Computed values

ZnAs (Pbca) by HSEsol => average volume per atom 19.0 Å³ per atom; vs measured: volume = 19.49 Å³/atom (300 K, diffraction)
Bi₄O₄Se₃ (Amm2, No. 38) by HSE06+D3 => average volume per atom 18.9 Å³ per atom
Ag₂CdSiSe₂S₂ (C2, No. 5) by vdW-DF-cx => average volume per atom 23.3 Å³ per atom
ScPt₆Sn (Fm3̄m, No. 225) by r2SCAN => average volume per atom 16.0 Å³ per atom
CaMgPt (Pnma, No. 62) by r2SCAN => average volume per atom 21.6 Å³ per atom
Cu₂SiSe₃ (P3₁, No. 144) by r²SCAN+D4 => average volume per atom 20.4 Å³ per atom
calcium cyanamide (R3̄m, No. 166) by r2SCAN => average volume per atom 14.6 Å³ per atom; vs measured: volume = 14.54 Å³/atom (diffraction)
MgNi₃Si₂ (P6₃/mmc, No. 194) by r2SCAN => average volume per atom 12.2 Å³ per atom
Ni2GaAl2 (P-3m1) by PBEsol => average volume per atom 13.5 Å³ per atom
shirokshinite (KNaMg₂Si₄O₁₀F₂) by r2SCAN => average volume per atom 12.0 Å³ per atom; vs measured: volume = 12.02 Å³/atom (diffraction)
LiNdO2 (P21/c) by r2SCAN => average volume per atom 12.4 Å³ per atom
Ba₃Ge₂As₄ (P2₁/c, No. 14) by r²SCAN+rVV10 => average volume per atom 30.5 Å³ per atom